crystal; space group; system; functional; remark; result; measured
monoclinic Mg3SeS2; Cc; -; HSE06; -; calculated E_g 4.08 eV; -
Mn8Al9Ge7; P4mm; double counting: fixed, bands: r2scan, kelvin: 600; r2SCAN+DMFT at 600 K with a fixed double counting, paramagnetic; -; "paramagnetic DMFT band gap 0.0 eV; DMFT long-time local moment along one axis in the paramagnetic state, maximum over sites 1.99 μ_B; largest instantaneous local magnetic moment along one axis from DMFT 2.60 μ_B"; -
triclinic La2SiO4; P-1; -; r2SCAN; -; volume per atom 16.4 Å³/atom; -
rhombohedral AgHoO2; R-3m; -; HSE06; 4f levels left out; calculated E_g 3.71 eV; -
(001)-oriented tetragonal Cu3Hf2Li3 surface; P4/mmm; -; r2SCAN; -; γ_surf 0.40 J m⁻²; -
tetragonal Cu3Sb2; P4/nmm; -; r2SCAN+rVV10; -; total magnetic moment per atom 0.00 Bohr magnetons per atom; -
hexagonal Bi3RhCa3; P-6m2; -; r2SCAN; the magnetic order is undecided; min(E_non-FM) − E_FM 4 meV per magnetic atom; -
hexagonal zinc telluride (ZnTe); P6_422; -; HSE06+D3; -; "calculated smallest direct band-gap energy E_g,dir 1.60 eV; calculated density 6.48 g/cc; formation energy ΔE_cp relative to the most competing phases 115 meV atom⁻¹"; "ZnTe (cubic, F-43m): density = 5.72 g/cm³ (298 K); ZnTe (zinc blende, F-43m): band gap = 2.25 eV"
Sr2Mg3S5; Cmc21; -; r2SCAN; -; volume per atom 24.4 Å³/atom; -
tetragonal VAl2O4; I-42d; -; r2SCAN+U; -; volume per atom 9.6 Å³/atom; -
orthorhombic titanyl fluoride (TiOF2); Imma; -; r2SCAN+rVV10; -; calculated smallest direct band-gap energy E_g,dir 3.11 eV; -
(20-21)-oriented hexagonal Fe2Ta surface; P6_3/mmc; -; r2SCAN; -; γ_surf 2.91 J m⁻²; -
(10-11)-oriented hexagonal Mg19SbCN9S2 surface; P6_3/mmc; -; r2SCAN; may be polar; γ_surf 1.40 J m⁻²; -
MnS2; P21/m; -; vdW-DF3-opt2; -; "largest atom-resolved magnetic moment 2.01 μ_B; μ_0M 0.00 T; absolute spin polarisation at the Fermi level 0.00 %; min(E_non-FM) − E_FM -67 meV per magnetic atom"; MnS2 (Pa-3): ordered moment = 5 μB (for Mn, 4.2 K)
monoclinic GaZnYO4; C2/c; -; r2SCAN; -; volume per atom 12.3 Å³/atom; -
cubic Fe4PaY; F-43m; -; r2SCAN; -; volume per atom 16.2 Å³/atom; -
CrO3; Ama2; -; r2SCAN+rVV10; -; volume per atom 13.7 Å³/atom; volume = 14.71 Å³/atom (diffraction)
trigonal MoNi2Se5; P3m1; -; r2SCAN+rVV10; -; total magnetic moment per atom 0.01 Bohr magnetons per atom; -
tetragonal VMn2O4; I4_1/amd; -; r2SCAN+U; -; volume per atom 11.3 Å³/atom; -
orthorhombic Ta2InN2; Cmc2_1; -; r2SCAN; -; total magnetic moment per atom 0.00 Bohr magnetons per atom; -
rhombohedral VIrBi2Te6; R3; -; r2SCAN+rVV10; -; volume per atom 30.4 Å³/atom; -
orthorhombic Ni4Co2Ge3; Pnma; -; r2SCAN; -; formation energy -0.18 eV per atom; -
rhombohedral FeMn6; R-3; -; r2SCAN; -; volume per atom 13.8 Å³/atom; -
ZnCrTiSe3S; Pmm2; -; r2SCAN+rVV10; -; total magnetic moment per atom 0.00 Bohr magnetons per atom; -